Computed values

Au₅SnZn₄ [P4/mmm, #123]
functional: LAK
remark: doubtful
average DOS within approximately ±0.2 eV of the Fermi level: 0.257 states/eV per atom

Nb₂TaW₆ [C2/m, #12]
functional: r2SCAN-L
average DOS within approximately ±0.2 eV of the Fermi level: 0.427 states/eV per atom

Co₄GaNi₃ [I4/mmm, #139], (001) biaxial strain, ε = +1%
functional: PBEsol
average DOS within approximately ±0.2 eV of the Fermi level: 1.206 states/eV per atom
near-EF spin polarization: -66.60 %
largest local magnetic moment (spin contribution): 1.454 μB
strain energy: 1.823 meV/atom
avg. in-plane stress (+ = tension): 2.622 GPa

MnNbO₆Sr₂ [I4/m, #87]
functional: PBEsol
average DOS within approximately ±0.2 eV of the Fermi level: 0.147 states/eV per atom
near-EF spin polarization: 50.97 %
largest local magnetic moment (spin contribution): 3.473 μB
ΔE (vs. Fm-3m phase): 15.77 meV/atom

Re2IrNi3Ga2 [P-4m2], on the lattice of Mn2IrNi3Ga2
functional: BEEF-vdW
average DOS within approximately ±0.2 eV of the Fermi level: 1.130 states/eV per atom

MoIrCo [P21/m]
functional: AM05
average DOS within approximately ±0.2 eV of the Fermi level: 0.897 states/eV per atom

GdScSi [I4/mmm, #139], (001) in-plane biaxial strain of +4.5%, no out-of-plane cell relaxation
functional: r2SCAN
average DOS within approximately ±0.2 eV of the Fermi level: 0.452 states/eV per atom
near-EF spin polarization: 66.77 %
largest local magnetic moment (spin contribution): 7.012 μB

FeMn₂Pb₃ [Cmmm, #65], in the unit cell of Mn₂FeSn₃
functional: HSE06
average DOS within approximately ±0.2 eV of the Fermi level: 0.286 states/eV per atom
near-EF spin polarization: 6.90 %
largest local magnetic moment (spin contribution): 4.108 μB

AuBa₄Pd₂ [R-3m, #166]
functional: PBEsol
average DOS within approximately ±0.2 eV of the Fermi level: 0.522 states/eV per atom

Ag₅Ba [P6/mmm, #191]
functional: LAK
average DOS within approximately ±0.2 eV of the Fermi level: 0.517 states/eV per atom

CrMo₂N₅W₂ [P3m1, #156], -1.5% uniaxial deformation along [0001]
functional: TPSS
average DOS within approximately ±0.2 eV of the Fermi level: 0.661 states/eV per atom

Zr6PdSe2 [P-62m], at 15 GPa
functional: r2SCAN
average DOS within approximately ±0.2 eV of the Fermi level: 0.479 states/eV per atom

B19 IrW, +1.12% shear, axes [001] and [100]
functional: r2SCAN
average DOS within approximately ±0.2 eV of the Fermi level: 0.593 states/eV per atom
Fermi-surface average of vF: 5.668 10⁵ m/s
strain energy: 0.994 meV/atom
τ: 1.936 GPa

H₃KPt [P6₃/mmc, #194]
functional: MGGAC
remark: doubtful
average DOS within approximately ±0.2 eV of the Fermi level: 0.085 states/eV per atom

CN₂Nb₃ [Immm, #71], +4.5% shear, axes [010] and [001]
functional: rVV10
average DOS within approximately ±0.2 eV of the Fermi level: 0.394 states/eV per atom

F₆NaRb₂Zn [Fm-3m, #225]
functional: HSE06
average DOS within approximately ±0.2 eV of the Fermi level: 0.660 states/eV per atom

double perovskite Ba₂CdO₆Re
functional: LDA
average DOS within approximately ±0.2 eV of the Fermi level: 0.641 states/eV per atom
near-EF spin polarization: 23.99 %
largest local magnetic moment (spin contribution): 0.235 μB

La₃N₂Pb [I4/mmm, #139]
functional: PBEsol
average DOS within approximately ±0.2 eV of the Fermi level: 0.592 states/eV per atom

Mg3LaZr2 [P4/mmm]
functional: vdW-DF-cx
remark: doubtful
average DOS within approximately ±0.2 eV of the Fermi level: 1.132 states/eV per atom

Al₄Co₅Ta [P4/mmm, #123]
functional: HSE06
average DOS within approximately ±0.2 eV of the Fermi level: 0.176 states/eV per atom

ordered Mg₀.₅Zn₀.₅HfPt₂ [R-3m, #166], ε = +2.4% along [0001], all other strain components zero
functional: OFR2
average DOS within approximately ±0.2 eV of the Fermi level: 0.498 states/eV per atom

Br₅IK₂Mo [I4mm, #107]
functional: r2SCAN
average DOS within approximately ±0.2 eV of the Fermi level: 0.283 states/eV per atom
near-EF spin polarization: 100 %
largest local magnetic moment (spin contribution): 1.746 μB

HfMoV₄ [Cmmm, #65], in the unit cell of TiV₄Mo
functional: HISS
average DOS within approximately ±0.2 eV of the Fermi level: 0.693 states/eV per atom

NiNb2Se6 [C2/m]
functional: r2SCAN
average DOS within approximately ±0.2 eV of the Fermi level: 0.194 states/eV per atom

AsTe [Fm-3m, #225], +0.5% uniaxial deformation along [001]
functional: PBEsol
average DOS within approximately ±0.2 eV of the Fermi level: 0.503 states/eV per atom
Fermi-surface average of vF: 15.62 10⁵ m/s
strain energy: 0.212 meV/atom
tension-positive uniaxial stress: 0.698 GPa

Al₂C₂CrNb₃ [P3m1, #156]
functional: PBEsol+SOC
average DOS within approximately ±0.2 eV of the Fermi level: 0.439 states/eV per atom

Fe₃Mn [P4/mmm, #123]
functional: WC
average DOS within approximately ±0.2 eV of the Fermi level: 1.028 states/eV per atom
Fermi-surface average of vF: 2.507 10⁵ m/s
near-EF spin polarization: 42.17 %
largest local magnetic moment (spin contribution): 2.280 μB

ReFe4Co4Ni [P4mm]
functional: r2SCAN
average DOS within approximately ±0.2 eV of the Fermi level: 0.564 states/eV per atom
near-EF spin polarization: -39.04 %
largest local magnetic moment (spin contribution): 3.037 μB

Cd₃Se₄Sn [I4/mmm, #139], (001) biaxial strain, ε = -2%
functional: SOGGA11
average DOS within approximately ±0.2 eV of the Fermi level: 0.159 states/eV per atom
strain energy: 11.14 meV/atom
avg. in-plane stress (+ = tension): -3.519 GPa

Hf4Co [Ibam]
functional: r2SCAN
average DOS within approximately ±0.2 eV of the Fermi level: 0.891 states/eV per atom

Al₄Co₃Rh [P4/mmm, #123]
functional: vdW-DF3-opt1
average DOS within approximately ±0.2 eV of the Fermi level: 0.495 states/eV per atom

UPdAs2 [P4/nmm]
functional: HSE12s
average DOS within approximately ±0.2 eV of the Fermi level: 0.388 states/eV per atom
near-EF spin polarization: 30.62 %
largest local magnetic moment (spin contribution): 1.880 μB
measured: ordered moment 1.69 μB (for U, 8.7 K, neutron diffraction)